With HSE, we obtain for ScMoO4Cl (space group C2/m, No. 12) a calculated direct band gap of 4.57 eV and a calculated SOC-corrected band gap of 4.51 eV.
With HSE, we obtain for C6H4ClIO (space group P2_1/c, No. 14) a calculated direct band gap of 4.31 eV, a calculated SOC-corrected band gap of 4.25 eV and a calculated direct gap E_g,dir with spin-orbit coupling included of 4.27 eV.
With HSE, we obtain for C10H11ClN2OS (space group P-1, No. 2) a calculated direct band gap of 4.08 eV and a calculated SOC-corrected band gap of 4.02 eV.
With HSE, we obtain for LaVSe4 (space group P-1, No. 2) a calculated direct band gap of 1.87 eV and a calculated SOC-corrected band gap of 1.77 eV.
Calculations on CsRb2TiF7 (space group P4/mbm, No. 127) with HSE yield a calculated direct band gap of 5.02 eV and a calculated SOC-corrected band gap of 5.01 eV.
Calculations on Tl3MgHg2F9 (space group P-3m1, No. 164) with r²SCAN yield a calculated direct band gap of 3.44 eV and a calculated SOC-corrected band gap of 3.30 eV.
With HSE, we obtain for Rb2Li2SrF7 (space group C2/m) a calculated direct band gap of 0.99 eV.
With HSE, we obtain for Rb2UNp2Te6 (space group C2/m, No. 12) a calculated direct band gap of 1.49 eV.
With HSE, we obtain for Rb2Li2PbO4 (space group C2/m) a calculated direct band gap of 3.13 eV, a calculated SOC-corrected band gap of 3.01 eV and a calculated direct gap E_g,dir with spin-orbit coupling included of 3.14 eV.
With HSE, we obtain for P4N4F8 (space group P2_1/c, No. 14) a calculated direct band gap of 7.37 eV and a calculated SOC-corrected band gap of 7.11 eV.
Calculations on Sb2OS2 (space group Cmc2_1, No. 36) with HSE yield a calculated direct band gap of 1.07 eV, a calculated SOC-corrected band gap of 1.03 eV and a calculated direct gap E_g,dir with spin-orbit coupling included of 1.03 eV.
With HSE, we obtain for RTP (RbTiO(PO4)) a calculated direct band gap of 4.79 eV and a calculated SOC-corrected band gap of 4.78 eV. When it is measured, the optical gap is 3.22 eV (along c, polarized transmission).